Computed values

At the r2SCAN level, tetragonal RbMgBr3 (space group P4/mbm, no. 127) shows a ΔHf of -1.8 eV atom⁻¹.
According to r2SCAN, cubic MgCdC (space group F-43m, no. 216) has a ΔHf of 0.6 eV atom⁻¹.
At the optB86b-vdW level, 4H-PbI2 shows a ΔHf of -0.6 eV atom⁻¹. Measurements on PbI2 (trigonal, P-3m1) find a formation enthalpy of -0.6063 eV/atom (298 K).
According to r2SCAN, ThRhAl (space group P-62m) has a ΔHf of -0.9 eV atom⁻¹.
According to r2SCAN+rVV10, rhombohedral BaSeF6 (space group R-3m, no. 166) has a ΔHf of -2.7 eV atom⁻¹.
According to r2SCAN+rVV10, arsenopyrite-type RhSb2 (no spin) has a ΔHf of -0.5 eV atom⁻¹.
At the HSE06 level, tetragonal Rb2NiPdF6 (space group P4/mmm, no. 123) shows a ΔHf of -2.3 eV atom⁻¹.
At the r2SCAN level, Cs3AlH4I2 (space group C2) shows a ΔHf of -0.9 eV atom⁻¹.
According to r2SCAN+rVV10, monoclinic Cs3LuI6 (space group C2, no. 5) has a ΔHf of -1.6 eV atom⁻¹.
According to r2SCAN, hexagonal GaAl2BC (space group P63/mmc, no. 194) has a ΔHf of 0.0 eV atom⁻¹.
According to PBE, orthorhombic ZnMn2FeF8 (space group Immm, no. 71) has a ΔHf of -2.2 eV atom⁻¹.
At the HSE06 level, monoclinic LaYO2(C2O4) (space group Cm, no. 8) shows a ΔHf of -2.5 eV atom⁻¹.
At the HSE06 level, tetragonal Rb2PtI4 (space group P4/mmm, no. 123) shows a ΔHf of -1.1 eV atom⁻¹.
At the r2SCAN level, triclinic NbW3O8 (space group P1, no. 1) shows a ΔHf of -2.3 eV atom⁻¹.
At the PBE level, NdB4 (space group P4/mbm) shows a ΔHf of -0.6 eV atom⁻¹. As measured, it has a formation enthalpy of -0.552 eV per atom (give or take 0.016, at 298 K).
At the r2SCAN+D4 level, triclinic P8O17 (space group P1, no. 1) shows a ΔHf of -2.0 eV atom⁻¹.